Computed values

Within PBE+D3, cubic potassium hexafluorosilicate (Fm-3m) (+1.6% axial strain in the [001] direction) is found to have a computed E_g^dir of 7.329 eV. Experimentally, unstrained K2SiF6 (Fm-3m) has an optical gap of 9.6 eV (powder, 7.3 K, exciton peak in synchrotron VUV luminescence excitation spectrum).
Within GW (G₀W₀@PBEsol), HfTi3O8 (P2/m) (biaxially strained by -1.5% in the (001) plane) is found to have a computed E_g^dir of 3.703 eV.
Within GW (G₀W₀@PBE), ScInN2 (R-3m) is found to have a computed E_g^dir of 3.006 eV.
Within HSE06@PBE, BaZrO2F2 (R3m) is found to have a computed E_g^dir of 6.156 eV.
BaCaFeH6 (F-43m) was studied in GW (G₀W₀@PBE), where its computed E_g^dir equals 2.304 eV.
Within DFT-HSE06, tetragonal barium titanate ((001) in-plane biaxial strain of +2%, no out-of-plane cell relaxation) is found to have a computed E_g^dir of 3.563 eV. As measured, unstrained BaTiO3 (tetragonal, P4mm) has a smallest direct gap of 3.05 eV (single crystal, 298 K, from k^2 extrapolation, optical absorption edge).
Within PBE0@PBE, NaSr3BiO6 (R-3c) (-1.2% uniaxial strain along [1-100]) is found to have a computed E_g^dir of 4.188 eV.
fluorite cadmium fluoride (Fm-3m) (biaxially strained by -3.6% in the (001) plane) was studied in HSE06@PBE, where its computed E_g^dir equals 5.517 eV. When unstrained CdF2 (Fm-3m) is measured, the smallest direct gap is 8.7 eV.